Calculated properties

Compound, Symmetry, Case, measured, Functional, Calculated band gap Eg [eV]
ScAlIn2O6, No. 146, -, -, DFT-r2SCAN, 3.23
HfSeTe, No. 156, "2D sheet, 4-layer slab", -, LDA+SOC, 0.00
tellurite (TeO2), -, -, optical gap = 3.7 eV (optical absorption), HSE06@PBE, 3.13
Li4AlGa3C4, No. 215, -, -, GW (G₀W₀@PBE), 1.58
A7 Sb(11-20) slab, -, film thickness 8.8 Å, bulk Sb (amorphous): band gap = 0.1 eV, DFT-PBE, 0.00
CsTlF3, No. 225, -, -, HSE06@PBE, 2.86
W2NbS4Se2, No. 8, "2D sheet, 1 layer thick", -, PBE+D3(BJ), 0.00
ordered Bi2S0.5Se2.5, No. 12, -, -, PBE+D3(BJ), 0.15
Sc2O2S, I4/mmm, -, -, DFT-r2SCAN, 2.21
ordered Hf0.5Zr0.5O2, No. 4, -, -, WC, 3.59
CsGaS2-mC16(0 0 1) slab, -, film thickness 5.5 Å, -, DFT-PBE, 2.77
CdTe(1 1 0) slab, -, film thickness 11.4 Å, bulk CdTe (F-43m): band gap = 1.45 eV (298 K), DFT-r2SCAN, 1.80
HfSi2N4, No. 9, -, -, DFT-PBE, 1.88
MgS(10-10) slab, No. 186, film thickness 10.5 Å, -, DFT-PBEsol, 0.27
zinc-blende GaN, F-43m, "(110) surface, 9.6 Å film", "bulk GaN (zincblende, F-43m): band gap = 3.28 eV (0 K)", PBEsol+D3(BJ), 1.49
NiCo2SiGe(11-20) slab, No. 156, film thickness 5.7 Å, -, rSCAN, 0.00